BCa3N3 in P4/mmm, No. 123, (1 1 0) surface, t_film = 5.1 Å by HSE06@PBE → VBM depth below vacuum 3.7 eV
orthorhombic GeSe, ultrathin sheet, 2 monolayers by LDA → computed minimum direct energy gap 0.962 eV [observed: GeSe (Pnma): smallest direct gap 1.52 eV (nanostructure, 4 layers, diffuse reflectance)]